Measurements on FeLaO3 (Pnma) find a = 5.566, b = 7.854, c = 5.554 Å (orthorhombic perovskite, ceramic, 300 K, Pnma setting, powder XRD, on the paper's own axes).
Task: estimate the PBE+U result for orthorhombic FeLaO₃ in No. 62.
Answer: lattice parameter a 5.666 angstrom, unit-cell edge length b 7.927 angstrom and lattice parameter c 5.582 angstrom